Calculations on CsCl-type CsH (Pm-3m) with DFT (PBEsol) (remark: doubtful: it includes the strain energy of another functional's geometry) yield an E_f of -0.17 eV atom⁻¹. Experimentally, CsH (rock-salt, Fm-3m) has a formation enthalpy of -54.2 kJ/mol, or -0.281 eV/atom (298 K). With DFT (PBEsol), we obtain for a neutral Zn-on-Mg antisite (site 3 of 3) in Mg2ZnO3 (P2/m) (48-atom cell) a calculated largest energy gap near the Fermi level of 2.251 eV and a calculated highest occupied to lowest unoccupied eigenvalue gap of 2.251 eV. Calculations on the (11-20) face of ordered HgSe0.5Te0.5 (P3m1) (8.8 Å thick film) with r2SCAN meta-GGA yield a calculated minimum vertical band gap of 1.075 eV. With DFT (PBE), we obtain for neutral tungsten on the selenium site (W(Se)) in a sheet of WSe2 (supercell of 36 atoms, under selenium-rich conditions) an E_form of 7.90 eV. Calculations on In3Ga2N2As3 (Cm) with MACE-MPA-0 (machine-learned potential) yield a cell volume per atom of 21.0 A^3/atom. Calculations on the (10-10) face of InGaS3 (R32) (7.4 Å thick film) with DFT (PBE) yield a calculated Eg of 1.33 eV. Measurements on bulk InGaS3 (P61) find a band gap of 2.73 eV (imaging spectroscopic ellipsometry). With PET-OMat-S (machine-learned potential), we obtain for CoPt2Si6 (Immm) a bulk modulus of 154 GPa. With HSE06 hybrid DFT, we obtain for wurtzite BP (P6_3mc) a calculated minimum vertical band gap of 3.657 eV. Experiment gives BP (F-43m) a smallest direct gap of 4.25 eV (film, photo- and electroreflectance). Calculations on the (010) face of Ge2SiN4 (P2_1/m) (4.5 Å thick film) with HSE06@PBE yield a valence band maximum below the vacuum level of 6.83 eV. With DFT (PBE), we obtain for Y2BiO2 (I4/mmm) a cell volume per atom of 20.5 A^3/atom. With DFT-LDA, we obtain for a 2D form of TaMoSe4 (Cm) (1L) a work function Φ of 5.65 eV. Calculations on a (10-11) slab of Ni3S2 (~12 Å thick, outermost Ni replaced by Ga) with AM05 yield a DOS within ~0.2 eV of EF of 0.455 states/eV per atom. With DFT (PBEsol), we obtain for SnGe4Si (Imm2) a unit-cell parameter a of 4.088 angstrom, a b lattice parameter of 4.104 angstrom and a c of 17.33 angstrom. Calculations on the (010) face of baddeleyite-type HfO2 (7.8 Å thick film) with r2SCAN meta-GGA yield a calculated Eg of 2.35 eV. In the lab, bulk HfO2 (monoclinic, P21/c) shows a band gap of 5.7 eV. Calculations on the (110) face of ordered Mg0.5Zn0.5O (P4/mmm) (6.4 Å thick film) with DFT (PBEsol) yield a calculated Eg of 1.17 eV. In experiments on Mg0.5Zn0.5O (alloy), the band gap is 4.5 eV (film, metastable solid solution). With r2SCAN meta-GGA, we obtain for C14 CaMg2 (remark: doubtful) a DOS within ~0.4 eV of EF of 0.661 states/eV per atom.